InCd$_{2}$LiTe$_{4}$ in I$\bar{4}$2m | GGA-PBEsol (remark: without LO-TO splitting) | highest optical phonon frequency at Γ: 321 cm⁻¹
In$_{8}$Rh$_{4}$Ru$_{2}$SrBa in P2/m | GGA-PBEsol (remark: without LO-TO splitting) | highest optical phonon frequency at Γ: 221 cm⁻¹
FeAg$_{2}$Se$_{2}$O$_{6}$ in R$\bar{3}$m | GGA-PBEsol (remark: not the ground state; without LO-TO splitting) | highest optical phonon frequency at Γ: 687 cm⁻¹
Cu$_{2}$CeSi$_{2}$ in I4/mmm, under 4 GPa | GGA-PBEsol (remark: without LO-TO splitting) | highest optical phonon frequency at Γ: 460 cm⁻¹
Pt$_{2}$TaLi in P4/mmm | MACE-MPA-0 (machine-learned potential) (remark: without LO-TO splitting) | highest optical phonon frequency at Γ: 415 cm⁻¹
Bi$_{2}$MgO$_{6}$ in Cmmm | MACE-MPA-0 (machine-learned potential) (remark: without LO-TO splitting) | highest optical phonon frequency at Γ: 616 cm⁻¹
Pt$_{3}$Co$_{3}$FeMn in P4mm | MACE-MPA-0 (machine-learned potential) (remark: without LO-TO splitting) | highest optical phonon frequency at Γ: 238 cm⁻¹
InCoFeHf in F$\bar{4}$3m | r²SCAN (remark: without LO-TO splitting) | highest optical phonon frequency at Γ: 240 cm⁻¹
In$_{4}$Ag$_{2}$Au in C2/m | GGA-PBEsol (remark: without LO-TO splitting) | highest optical phonon frequency at Γ: 165 cm⁻¹
Ni2InCuSn4 in P-3m1 | GGA-PBEsol (remark: without LO-TO splitting) | highest optical phonon frequency at Γ: 234 cm⁻¹
CdSiBr$_{6}$ in R$\bar{3}$ | GGA-PBEsol (remark: without LO-TO splitting) | highest optical phonon frequency at Γ: 307 cm⁻¹
In$_{3}$S$_{4}$ in Cmmm | DFT-LDA (remark: without LO-TO splitting) | highest optical phonon frequency at Γ: 288 cm⁻¹
Al$_{3}$Rh$_{4}$Ir$_{2}$Ge$_{3}$ in Pmmm | PET-OMat-S (machine-learned potential) (remark: without LO-TO splitting) | highest optical phonon frequency at Γ: 323 cm⁻¹
SiO$_{2}$ in P2$_{1}$/c, biaxially strained by -1% in the (001) plane | GGA-PBEsol (remark: without LO-TO splitting) | highest optical phonon frequency at Γ: 1235 cm⁻¹; vs measured: unstrained SiO2 (P42/mnm): highest zone-centre phonon 966.2 cm⁻¹ (Raman)
Co$_{2}$O$_{3}$ in Ia$\bar{3}$, lattice fixed to that of Mn$_{2}$O$_{3}$ | SevenNet-0 (machine-learned potential) (remark: without LO-TO splitting) | highest optical phonon frequency at Γ: 391 cm⁻¹
PdPt$_{9}$Mg$_{2}$ in P4/mmm | GGA-PBEsol (remark: without LO-TO splitting) | highest optical phonon frequency at Γ: 296 cm⁻¹
NbTaK$_{2}$O$_{6}$ in Cm, +1% [001] uniaxial strain | GGA-PBEsol (remark: without LO-TO splitting) | highest optical phonon frequency at Γ: 824 cm⁻¹
Au6In in R-3 | PET-OMat-S (machine-learned potential) (remark: without LO-TO splitting) | highest optical phonon frequency at Γ: 127 cm⁻¹
NiCo$_{8}$Ru$_{2}$ in C2/m | PET-OMat-S (machine-learned potential) (remark: without LO-TO splitting) | highest optical phonon frequency at Γ: 246 cm⁻¹
CoV$_{7}$ in I4/mmm | HSE (remark: without LO-TO splitting) | highest optical phonon frequency at Γ: 338 cm⁻¹
Ba2Pt6Si in C2/m | GGA-PBEsol (remark: without LO-TO splitting) | highest optical phonon frequency at Γ: 330 cm⁻¹
Al$_{4}$Au$_{2}$Sc$_{3}$ in C2/m | SevenNet-0 (machine-learned potential) (remark: without LO-TO splitting) | highest optical phonon frequency at Γ: 317 cm⁻¹
Ta$_{2}$NdNaO$_{6}$ in Fm$\bar{3}$m | MACE-MPA-0 (machine-learned potential) (remark: without LO-TO splitting) | highest optical phonon frequency at Γ: 792 cm⁻¹
La4Ni8AgPdSb6 in I-42m | SevenNet-0 (machine-learned potential) (remark: without LO-TO splitting) | highest optical phonon frequency at Γ: 232 cm⁻¹
PbTi$_{3}$ in Pm$\bar{3}$m | GGA-PBEsol (remark: without LO-TO splitting) | highest optical phonon frequency at Γ: 241 cm⁻¹
IrCu11 in C2/m | GGA-PBEsol (remark: without LO-TO splitting) | highest optical phonon frequency at Γ: 261 cm⁻¹
ZnIrY$_{2}$ in P4/mmm | SevenNet-l3i5 (machine-learned potential) (remark: without LO-TO splitting) | highest optical phonon frequency at Γ: 185 cm⁻¹
ZrFe2Ge in Fm-3m | DFT-LDA (remark: without LO-TO splitting) | highest optical phonon frequency at Γ: 266 cm⁻¹
IrNaS$_{2}$ in P$\bar{3}$m1 | HISS (remark: without LO-TO splitting) | highest optical phonon frequency at Γ: 358 cm⁻¹
PbMg$_{2}$Se$_{2}$Te in Cmc2$_{1}$ | PET-MAD-S 1.6 (machine-learned potential) (remark: doubtful: it relaxed to a cell whose proportions differ from the given one's by over 8%; without LO-TO splitting) | highest optical phonon frequency at Γ: 297 cm⁻¹
AgFeCaSi$_{2}$ in I$\bar{4}$m2 | PET-OMat-S (machine-learned potential) (remark: not the ground state; without LO-TO splitting) | highest optical phonon frequency at Γ: 360 cm⁻¹
Au4Ag3 in Immm | EAM (force field) (remark: without LO-TO splitting) | highest optical phonon frequency at Γ: 159 cm⁻¹